Formation energy: theory against experiment

alpha-Al2S3 (P61)
- calculated, DFT (PBE): -1.075 eV/atom
- calculated, DFT (r2SCAN): -1.244 eV/atom
- calculated, the RPA on formation and cohesion (on r2SCAN's orbitals): -1.34 eV/atom
- calculated, MACE-MPA-0 (machine-learned potential): -1.067 eV/atom
- calculated, r2SCAN+rVV10: -1.249 eV/atom
- measured: -172.9 kcal/mol, or -1.5 eV/atom (formation enthalpy, 298 K, combustion microbomb calorimetry)

monazite-type SmPO4
- calculated, DFT (r2SCAN): -3.272 eV/atom
- calculated, DFT (PBE): -2.967 eV/atom
- calculated, hybrid DFT (HSE06): -3.147 eV/atom
- calculated, PBE0: -3.164 eV/atom
- calculated, DFT (PBEsol): -3.076 eV/atom
- measured: -1966 kJ/mol, or -3.396 eV/atom (formation enthalpy, monazite, powder, 298.15 K, high temperature drop solution calorimetry)

LiNO3 (R-3c)
- calculated, DFT (PBE): -0.973 eV/atom
- calculated, PBE0: -0.951 eV/atom
- calculated, DFT (r2SCAN): -1.028 eV/atom
- calculated, PET-OMATPES (a learned potential that was trained on r2SCAN), at its own relaxed structure and not DFT's: -0.992 eV/atom
- calculated, MS2: -0.953 eV/atom
- measured: -115.47 kcal/mol, or -1.0015 eV/atom (formation enthalpy, 298 K)
- measured: -482.9 kJ/mol, or -1.001 eV/atom (formation enthalpy, 298.15 K, National Bureau of Standards evaluation of thermochemical measurements)

alamosite (PbSiO3)
- calculated, r2SCAN+rVV10: -2.406 eV/atom
- calculated, DFT (PBE): -2.159 eV/atom
- calculated, DFT (PBEsol): -2.211 eV/atom
- calculated, DFT (r2SCAN): -2.371 eV/atom
- calculated, DFT (LDA): -2.446 eV/atom
- measured: -273.83 kcal/mol, or -2.3749 eV/atom (formation enthalpy, alamosite)
- measured: -1146 kJ/mol, or -2.375 eV/atom (formation enthalpy, monoclinic)